Crystal	Symmetry	expt.	Functional	Bulk modulus B [GPa]
Ba2MgSeO6	Fm-3m	-	MACE-MPA-0 (machine-learned potential)	119
MgMo5Te8	F-43m, #216	-	MACE-MPA-0 (machine-learned potential)	78
W2IrPtNi2	P4mm	-	PET-OMat-S (machine-learned potential)	255
strontium hexaboride (SrB6)	Pm-3m, #221	-	r2SCAN	153
VMoP2	P-6m2	-	PET-MAD-S 1.6 (machine-learned potential)	187
Sn3SiC	Ima2, #46	-	PET-OMAD-S (machine-learned potential)	77
tungsten carbide (WC)	P4/nmm, #129	WC (P-6m2): bulk modulus = 384 GPa (multi-anvil XRD equation of state)	r2SCAN	362
YbAg2	Fd-3m, #227	-	PET-OMat-S (machine-learned potential)	76